DFT results

We ran PET-OMat-S (machine-learned potential) on Rb4MoSe3S [R3m] and found that its bulk modulus K is 12 GPa. In the lab, LaGaO3 (Pnma) shows a bulk modulus of 165 GPa (second-order Birch-Murnaghan fit to published V-P data). We ran DFT (PBE) on rhombohedral lanthanum gallate and found that its bulk modulus K is 161 GPa. We ran PET-OMat-S (machine-learned potential) on trigonal TiMoC [P3m1] and found that its bulk modulus K is 210 GPa. In the lab, P (R-3m) shows a bulk modulus of 46 GPa (rhombohedral, powder, high-pressure phase, extrapolated to zero pressure, diamond anvil XRD). When A7 phosphorus is calculated with PBE+D3(BJ) (remark: doubtful: differences from other cells or methods may come from unequal k-meshes, smearings or other settings), the bulk modulus K is 57 GPa. When monoclinic SnGe2SiO8 [Pm] is calculated with MACE-MPA-0 (machine-learned potential), the bulk modulus K is 212 GPa. We ran PBE+D3(BJ) on monoclinic ordered InSe0.75S0.25 [Pm] and found that its bulk modulus K is 28 GPa. When monoclinic YSc2AlN4 [P2/m] is calculated with r2SCAN meta-GGA, the bulk modulus K is 201 GPa. When orthorhombic Hf2SnGeO8 [Immm] is calculated with MACE-MPA-0 (machine-learned potential), the bulk modulus K is 185 GPa. Measurements on BAs (F-43m) find a bulk modulus of 148 GPa (cubic). When cubic boron arsenide is calculated with PBE+D3, the bulk modulus K is 131 GPa. When trigonal GaAl5P3As3 [P3m1] is calculated with GFN1-xTB (tight binding), the bulk modulus K is 67 GPa. We ran MACE-MPA-0 (machine-learned potential) on monoclinic Zr3WCoRuSi3 [Pm] and found that its bulk modulus K is 187 GPa. We ran MACE-MPA-0+D3(BJ) (machine-learned potential) on monoclinic TiSnSi8C10 [Pm] and found that its bulk modulus K is 201 GPa. When orthorhombic MgZnSnO4 [Pmc2_1] is calculated with MACE-MPA-0+D3(BJ) (machine-learned potential), the bulk modulus K is 94 GPa. When trigonal Si6Sn5Ge [P31m] is calculated with PET-OMat-S (machine-learned potential), the bulk modulus K is 55 GPa. We ran PET-OMat-S (machine-learned potential) on tetragonal MnCo [P4/mmm] and found that its bulk modulus K is 157 GPa. When orthorhombic TiNb2MoSi8 [C222] is calculated with MACE-MPA-0 (machine-learned potential), the bulk modulus K is 197 GPa. We ran DFT (PBEsol) on W2MoN3 [P-6m2] and found that its bulk modulus K is 388 GPa. When tetragonal ordered AlAs0.5P0.5 [P-4m2] is calculated with GFN1-xTB (tight binding), the bulk modulus K is 69 GPa. When cubic Cu7Ni5Al4 [P-43m] is calculated with EAM (force field), the bulk modulus K is 106 GPa. We ran DFT (PBEsol) on orthorhombic NaLiAg2Cl4 [Pmm2] and found that its bulk modulus K is 40 GPa. We ran PET-MAD-S 1.6 (machine-learned potential) on rhombohedral In5PAs3Sb [R3m] and found that its bulk modulus K is 54 GPa. We ran SevenNet-l3i5 (machine-learned potential) on monoclinic LuZrPt4 [C2/m] and found that its bulk modulus K is 168 GPa. We ran MACE-MPA-0 (machine-learned potential) on orthorhombic Al2In2PAs2Sb [Pmm2] and found that its bulk modulus K is 62 GPa. We ran r2SCAN meta-GGA on cubic TaSi [Fm-3m] and found that its bulk modulus K is 170 GPa.